First-principles data

PBEsol+D3(BJ) predicts that Mg2S3TeZn2 (space group R3m) (-0.75% (0001) biaxial strain) has a mean atomic volume of 22 A^3/atom.

MACE-MPA-0 (machine-learned potential) gives CdCuZr (space group P-6m2) (remark: without LO-TO splitting) a highest-frequency Γ mode without LO–TO splitting of 184 cm^-1.

r²SCAN predicts that Ni5Zr (space group Cmmm) (+1.6% [010] uniaxial strain, lateral dimensions fixed) has an electronic DOS in a window of about ±0.2 eV centered on the Fermi energy of 1.022 states/eV per atom, a strain-induced change in total energy of 2.536 meV atom⁻¹ and a uniaxial stress (tension positive) of 3.894 GPa.

PET-OMAD-S (machine-learned potential) gives AlCsSe3 (space group Cc) a mean atomic volume of 32 A^3/atom.

vdW-DF-cx predicts that ordered IrIn0.5Ga0.5 (space group P4/mmm) (remark: without LO-TO splitting) has a highest-frequency Γ mode without LO–TO splitting of 235 cm^-1.

HSE06+D3(BJ) gives MoReS3Te (space group P3m1) (remark: without LO-TO splitting) a highest-frequency Γ mode without LO–TO splitting of 491 cm^-1.

vdW-DF3-opt1 predicts that B20 AlPt has an electronic DOS in a window of about ±0.2 eV centered on the Fermi energy of 0.227 states/eV per atom.

GGA-PBEsol predicts that ordered Ta0.6Nb0.4N (space group P-6m2) has a K0 of 353 GPa.

GGA-PBEsol predicts that CMoNTa (space group P-3m1) has a ΔEf of -0.5 eV per atom.

GGA-PBEsol gives Rb2NaInF6 (space group I4/m) (+2.4% biaxial strain in the (110) plane) a cell length c of 8.908 Å, a mass density of 4.145 g/cc, an average nearest-neighbor distance of 2.279 Å, a min. In–1NN distance of 2.074 Å, a maximum distance from In to its first-shell neighbors of 2.096 Å and a strain component in the direction normal to (110) of -1.366 %.

GGA-PBEsol predicts that CdCu2O4Zn (space group P-42m) has an electronic DOS in a window of about ±0.4 eV centered on the Fermi energy of 0.349 states/eV per atom, a DOS spin polarization near EF of 28.70 %, a GH of 36.05 GPa, a Young's modulus (Voigt–Reuss–Hill average) of 98.36 GPa, a maximum zone-centre vibrational frequency of the computational cell of 530.1 cm^-1 and a maximum local spin moment of 0.573 μ_B.

r2SCAN+D3(BJ) predicts that Al4As2InP3 (space group R3m) (P = 1.5 GPa) has an orientationally averaged electronic relative permittivity εr,∞ of 8.032, an isotropically averaged refractive index n(λ → ∞) of 2.834 and a linear birefringence (e-ray index minus o-ray index) of 0.022.

r²SCAN gives Cd2HgTe3 (space group P3m1) a min. optical phonon freq. at Γ (imag. as negative) of 20.94 cm^-1, an average κL at 300 K of 1.799 W/m-K, a 300 K lattice thermal conductivity (LTC) transverse to the c axis of 1.885 W/m-K, a c-axis κ_lat at 300 K of 1.627 W/m-K and a mean phonon thermal conductivity κph at 300 K, excluding phonon-isotope scattering of 1.811 W/m-K.

PET-MAD-S 1.6 (machine-learned potential) gives Mg2SeTe2Zn (space group I-4m2) a ΔEf of -1.0 eV per atom.

revTPSS gives LiNaGa2S4 (space group I-4) a mean atomic volume of 22 A^3/atom.

Experiment gives unstrained ZrN (Fm-3m) a volume of 11.99 Å³/atom (diffraction). GGA-PBEsol gives rocksalt zirconium(III) nitride (space group Fm-3m) (uniaxial strain ε = +1.5% along [111]) a mean atomic volume of 12 A^3/atom.